DFT results

## orthorhombic Y$_{2}$ScInN$_{4}$ (Pmm2), -3.6% axial strain along [001] at fixed cross-section
HSE06 results
theoretical band gap: 1.73 eV

## trigonal Cu$_{3}$Ir$_{4}$Ga$_{2}$ (P$\bar{3}$m1)
r2SCAN results
remark: without LO-TO splitting
top optical phonon: 231 cm-1

## tetragonal MgY$_{3}$GaSi (I4/mmm)
MS-B86bl results
energy of formation: -0.40 eV/atom

## cubic Mg$_{3}$Nd (Fm$\bar{3}$m)
LDA+U results
net moment: 1.01 μB/atom

## orthorhombic TaPt$_{2}$ (Immm)
TM results
theoretical band gap: 0.00 eV

## orthorhombic SrCaAu$_{2}$Zn (Imm2)
AM05 results
volume: 24.1 Å³/atom

## monoclinic Be$_{2}$ZnSe$_{3}$ (Cc), ε$_{biax}$ = +3.6% in the (001) plane
r2SCAN results
volume: 20.0 Å³/atom

## monoclinic NbTiGe$_{2}$ (P2/m)
optB88-vdW results
density of states within about 0.2 eV of the Fermi level: 0.560 states/eV per atom
mean Fermi velocity: 4.227 10⁵ m/s

## orthorhombic B$_{4}$P$_{3}$Sb (Amm2), +1.5% strain applied along the [100] axis
PET-OMat-S (machine-learned potential) results
volume: 13.5 Å³/atom

## antiperovskite Ca$_{3}$SnO
CHGNet 0.3.0 (machine-learned potential) results
volume: 23.0 Å³/atom
observed: volume 22.59 Å³/atom (diffraction)

## monoclinic In$_{4}$BAs$_{2}$PSb$_{2}$ (Cm)
PBEsol results
bulk modulus: 59 GPa

## orthorhombic La$_{2}$Ni$_{2}$Ga (Immm)
HSE06 results
density of states within about 0.2 eV of the Fermi level: 0.512 states/eV per atom

## monoclinic InGa$_{3}$SbAs$_{3}$ (Pm)
LAK results
theoretical band gap: 0.62 eV

## RbZnSb (P-6m2)
PBEsol results
remark: without LO-TO splitting
top optical phonon: 205 cm-1

## CoCuGa2 (I-4m2)
PET-OMat-S (machine-learned potential) results
volume: 12.9 Å³/atom

## rhombohedral Y$_{6}$WO$_{12}$ (R$\bar{3}$)
PET-MAD-S 1.6 (machine-learned potential) results
volume: 13.5 Å³/atom
observed: volume 13.48 Å³/atom (diffraction)

## tetragonal IrAu$_{3}$ (I4/mmm)
PBEsol results
volume: 16.2 Å³/atom

## orthorhombic Al$_{2}$SeS (Pmn2$_{1}$)
HSE06 results
theoretical smallest direct gap: 2.503 eV

## tetragonal BaLaCuO$_{4}$ (I4mm)
PBEsol results
volume: 13.7 Å³/atom

## hexagonal ScNiAl (P6$_{3}$/mmc)
PBEsol+DMFT results
theoretical band gap: 0.00 eV

## orthorhombic TiMoGe$_{2}$Si$_{2}$ (F222)
HSE06 results
density of states within about 0.4 eV of the Fermi level: 0.242 states/eV per atom
highest zone-centre vibration of the computed cell: 411.8 cm⁻¹

## trigonal V$_{5}$Mo (P$\bar{3}$m1), ε$_{biax}$ = +2.4% in the (0001) plane
r2SCAN+D3(BJ)-ATM results
density of states within about 0.2 eV of the Fermi level: 1.300 states/eV per atom
mean in-plane stress, positive in tension: 2.442 GPa

## tetragonal Hf$_{2}$MoPd (P4/mmm)
PBEsol results
density of states within about 0.2 eV of the Fermi level: 0.650 states/eV per atom
mean Fermi velocity: 4.107 10⁵ m/s

## trigonal TiVN (P3m1)
PBEsol results
bulk modulus: 226 GPa

## cubic PbS$_{2}$ (Fd$\bar{3}$m)
HSE06 results
volume: 26.2 Å³/atom

## patronite VS$_{4}$
DSH results
theoretical band gap: 1.70 eV
observed: band gap 1.0 eV (approximate)

## hexagonal Mo$_{2}$BGe (P6$_{3}$/mmc)
r2SCAN results
density of states within about 0.2 eV of the Fermi level: 0.415 states/eV per atom

## tetragonal Al$_{4}$NPAs$_{2}$ (P$\bar{4}$2m)
GFN1-xTB (tight binding) results
bulk modulus: 72 GPa

## TiNiIn (P63/mmc)
r2SCAN+rVV10 results
density of states within about 0.2 eV of the Fermi level: 0.696 states/eV per atom

## monoclinic LiClF$_{2}$ (C2/m)
PBEsol results
density: 2.558 g/cm³
mean distance to the nearest neighbour: 1.941 Å
lattice constant a: 5.731 Å
lattice constant b: 3.315 Å
lattice constant c: 5.579 Å
β of the conventional cell: 100.1 °

## orthorhombic Pt$_{3}$S (Cmcm)
MACE-MPA-0 (machine-learned potential) results
remark: doubtful: it relaxed to a cell whose proportions differ from the given one's by over 8%; without LO-TO splitting
top optical phonon: 252 cm-1

## trigonal InGaBP$_{3}$ (P3m1), ε$_{biax}$ = +0.5% in the (0001) plane
r2SCAN results
volume: 19.2 Å³/atom